| crystal | space group | case | measured | method | result |
|---|---|---|---|---|---|
| rock-salt lanthanum monosulfide | - | - | resistivity 25 μΩ cm (295 K) | r²SCAN | phonon-limited resistivity at 300 K 18.1 μΩ cm |
| trigonal AuAg2In | P3m1 | - | - | GGA-PBEsol | resistivity times mean free path, ρλ (in the basal plane) 12.57 10⁻¹⁶ Ω m²; resistivity times mean free path, ρλ (along c) 13.10 10⁻¹⁶ Ω m²; Poisson's ratio (Hill average) 0.389; longitudinal speed of sound in a polycrystal 3.412 km/s; transverse speed of sound in a polycrystal 1.452 km/s; elastic Debye temperature 186.1 K |
| 3C-SiC | F-43m | +0.5% biaxial strain in the (001) plane | - | GGA-PBEsol | lowest optical phonon at the zone centre (negative if imaginary) 781.3 cm⁻¹ |
| trigonal Zr2HfCN2 | P-3m1 | - | - | GGA-PBEsol | elastic constant C33 445.7 GPa; elastic constant C44 196.7 GPa; Drude plasma energy (mean over directions) 6.807 eV; Drude plasma energy (in the basal plane) 7.066 eV; Drude plasma energy (along c) 6.255 eV; resistivity times mean free path, ρλ (mean over directions) 9.347 10⁻¹⁶ Ω m² |